Simulation summary

According to r2SCAN, LiMnF3 in R-3 has an a-axis lattice constant of 5.222 Å, a unit-cell parameter c of 13.89 Å, a density of 3.610 g/cm3, a mean NN distance of 1.993 Å, a shortest Li–X distance (X in the first shell) of 1.975 Å and a maximum first-shell Li–neighbour separation r_max of 2.119 Å.
At the PBEsol level, 4H-SiC (+2% biaxial strain in the (11-20) plane) (remark: without LO-TO splitting) shows a maximum zone-center phonon frequency (no LO-TO splitting) of 865 cm⁻¹. Measurements on unstrained SiC (3C (zinc blende), F-43m) find a highest zone-centre phonon of 797.5 cm⁻¹ (292 K, FTIR reflectance).
According to SevenNet-0 (machine-learned potential), LiMgAlF6 in P-31c has an average volume per atom of 10.3 A^3/atom.
At the PBEsol level, Ta2O5 in I4/mmm (at 3 GPa) shows a computed minimum direct band gap of 1.626 eV. In experiments on Ta2O5 (Amm2) at ambient pressure, the band gap is 4.0 eV (powder, diffuse reflectance).